{"compound": "Ac2ONI", "space_group": "I-4m2, #119", "method": "r²SCAN with spin–orbit coupling", "spin splitting ΔE_VB [meV]": 47, "conduction band spin-splitting energy [meV]": 0.00}
{"compound": "C7H4FeN3O2S2", "space_group": "P-1, #2", "method": "r²SCAN+rVV10 shifted to the HSE06 gap", "direct absorption onset at α = 1 μm⁻¹ [eV]": 3.29, "calculated absorption threshold measured from the band-gap energy [eV]": 0.03, "direct absorption onset at α = 10 μm⁻¹ [eV]": 3.30, "direct absorption coefficient at 589 nm [per μm]": 0.00, "photovoltaic efficiency limit of a 0.5 μm film from direct optical transitions [%]": 2.0}
{"compound": "Ba4SrMn2O9", "space_group": "P321", "method": "r²SCAN+U", "pressure derivative of the band gap [meV/GPa]": 18.8, "calculated band-gap deformation potential dE_g/d ln V [eV]": -1.75, "calculated a_V (lowest direct gap) [eV]": -1.75, "volume dependence of the magnetic moment, ∂ln m/∂ln V": 0.29, "bulk modulus [GPa]": 92.9}
{"compound": "Hf4PSe5", "space_group": "C2/m, #12", "method": "r²SCAN", "ε″ (interband, 3 eV)": 7.2, "ε″ (interband, 5 eV)": 7.7}
{"compound": "Pb3As2Te2S4", "space_group": "R-3m, #166", "method": "r²SCAN+rVV10", "Bader partial charge averaged over Pb sites [e]": 1.04, "Bader partial charge averaged over As sites [e]": 0.44, "Bader partial charge averaged over Te sites [e]": -0.11, "Bader partial charge averaged over S sites [e]": -0.95}
{"compound": "francium niobium nickel sulfide (Fr2NbNiS4)", "space_group": "Fddd, #70", "method": "r²SCAN+rVV10", "average volume per atom [Å3/atom]": 31.0}
{"compound": "NaTlZn2F6", "space_group": "P4/mmm", "method": "r²SCAN", "VB1–VB2 splitting [eV]": 0.10}
{"compound": "intermetallic MgAg2ZnAl", "space_group": "P3m1, #156", "method": "r²SCAN", "average volume per atom [Å3/atom]": 18.2}
{"compound": "intermetallic WFeCo2", "space_group": "P4/mmm, #123", "method": "r²SCAN", "unscreened Drude plasma energy [eV]": 4.37, "lowest principal unscreened plasma frequency [eV]": 4.05, "lowest-energy plasmon [eV]": 16.88, "solar absorptivity of the opaque material [%]": 36, "fraction of daylight transmitted by a 10-nm-thick film [%]": 9, "spectral extent of optical hyperbolicity [eV]": 0.00}
{"compound": "Na3Y3PtO8", "space_group": "R-3m", "method": "r²SCAN", "energy above hull (E_hull) [meV per atom]": 71, "cohesive energy per atom [eV/atom]": 5.50, "density [g/cc]": 5.22, "heat of formation with spin-orbit effects included [eV/atom]": -2.575}
{"compound": "C8H16Au2N8Ni", "space_group": "C2/m", "method": "r²SCAN+rVV10", "heat of formation [eV/atom]": -0.08}
{"compound": "Sc5SbTe4", "space_group": "I4/m", "method": "r²SCAN+rVV10", "Te 5s orbital occupancy per atom": 1.7, "mean energy of the filled tellurium 5s states measured from the Fermi level [eV]": -12.89, "Te 5p orbital occupancy per atom": 4.7, "mean energy of the filled tellurium 5p states measured from the Fermi level [eV]": -4.57}
{"compound": "intermetallic Sr3Ni2Al7", "space_group": "R-3m, #166", "method": "r²SCAN", "unscreened Drude plasma energy [eV]": 4.28, "lowest principal unscreened plasma frequency [eV]": 4.07, "lowest-energy plasmon [eV]": 13.12, "plasmonic FOM (−Re ε/Im ε) at 633 nm": 0.22, "solar absorptivity of the opaque material [%]": 38, "fraction of daylight transmitted by a 10-nm-thick film [%]": 31}
{"compound": "intermetallic Ta3Mo", "space_group": "P2_1/m, #11", "method": "r²SCAN", "average volume per atom [Å3/atom]": 17.4}
{"compound": "Ba4CaCu2V4F28", "space_group": "C2, #5", "method": "r²SCAN+U", "calculated E_gap [eV]": 0.57}
{"compound": "Zr4SiSb7", "space_group": "Pm, #6", "method": "r²SCAN", "Zr 4d orbital occupancy per atom": 3.2, "mean energy of the filled zirconium 4d states measured from the Fermi level [eV]": -2.36, "Si 3p orbital occupancy per atom": 2.8, "mean energy of the filled silicon 3p states measured from the Fermi level [eV]": -3.28, "Sb 5s orbital occupancy per atom": 1.6, "mean energy of the filled antimony 5s states measured from the Fermi level [eV]": -9.62}
{"compound": "yttrium chromium oxide (Y3CrO6)", "space_group": "R-3, #148", "method": "r²SCAN+U", "Weiss temperature [K]": 0.29}
{"compound": "Rb2CuIrCl6", "space_group": "P-3m1", "method": "r²SCAN+rVV10", "mean Rb Bader volume [Å³]": 27.3, "mean Cu Bader volume [Å³]": 11.6, "mean Ir Bader volume [Å³]": 14.6, "mean Cl Bader volume [Å³]": 27.2}
{"compound": "Ba13Sr3", "space_group": "Amm2", "method": "r²SCAN", "C11 [GPa]": 19.0, "C12 [GPa]": 2.2, "C13 [GPa]": 8.7, "C22 [GPa]": 19.1, "C23 [GPa]": 2.1, "C33 [GPa]": 19.2}
{"compound": "Y4NiCr3O12", "space_group": "P-1", "method": "r²SCAN+U", "bulk modulus K [GPa]": 198}
{"compound": "francium manganese fluoride (Fr2MnF6)", "space_group": "Fm-3m, #225", "method": "r²SCAN with spin–orbit coupling", "m_orb(Mn) for M ∥ a [μB]": -0.017}
{"compound": "Sc2PtCuAl4", "space_group": "Amm2", "method": "r²SCAN", "reflectance (λ = 450 nm) [%]": 49, "reflectance (λ = 550 nm) [%]": 54, "reflectance (λ = 633 nm) [%]": 58, "reflectance (λ = 650 nm) [%]": 58}
{"compound": "warwickite-type CoFeO(BO3)", "method": "r²SCAN+U", "local magnetic moment on Co [μB]": -2.57, "local magnetic moment on Fe [μB]": 3.99}
{"compound": "C14H13N3O2", "space_group": "P-1, #2", "method": "r²SCAN+rVV10", "VB1–VB2 splitting [eV]": 0.00}
{"compound": "potassium lanthanum chromium oxide (KLaCr2O8)", "space_group": "P2_1/c, #14", "method": "r²SCAN", "electron m* (∥ c) [m0]": 6.0, "effective electron mass in the b direction [m0]": 10}
{"compound": "indium gallium telluride (InGa2Te3)", "space_group": "C2/m, #12", "method": "r²SCAN+rVV10", "average volume per atom [Å3/atom]": 32.2}
{"compound": "La4Ge2C", "space_group": "Cmce", "method": "r²SCAN", "reflectance (λ = 450 nm) [%]": 44, "reflectance (λ = 550 nm) [%]": 42, "reflectance (λ = 633 nm) [%]": 42, "reflectance (λ = 650 nm) [%]": 42}
{"compound": "intermetallic Mg2GaAl3", "space_group": "R-3m, #166", "method": "r²SCAN", "unscreened Drude plasma energy [eV]": 8.29, "lowest principal unscreened plasma frequency [eV]": 8.01, "lowest-energy plasmon [eV]": 14.03, "plasmonic FOM (−Re ε/Im ε) at 633 nm": 1.1, "solar absorptivity of the opaque material [%]": 16, "fraction of daylight transmitted by a 10-nm-thick film [%]": 10}
{"compound": "intermetallic Y2ZnAl3", "space_group": "P6_3/mmc, #194", "method": "r²SCAN", "mean Y Bader volume [Å³]": 17.1, "mean Zn Bader volume [Å³]": 21.9, "mean Al Bader volume [Å³]": 21.0}
{"compound": "intermetallic Zr2RuRh", "space_group": "P4/mmm, #123", "method": "r²SCAN", "mean Zr Bader volume [Å³]": 13.3, "mean Ru Bader volume [Å³]": 21.9, "mean Rh Bader volume [Å³]": 21.4}
{"compound": "hexagonal Sc3In", "method": "r²SCAN", "local magnetic moment on Sc [μB]": 0.46, "local magnetic moment on In [μB]": -0.09, "experimental value": "ordered moment 0.051 μB (for Sc, magnetisation)"}
{"compound": "Cs2Pd3Se4", "space_group": "Fmmm", "method": "r²SCAN", "r2SCAN band gap without spin-orbit coupling [eV]": 1.22}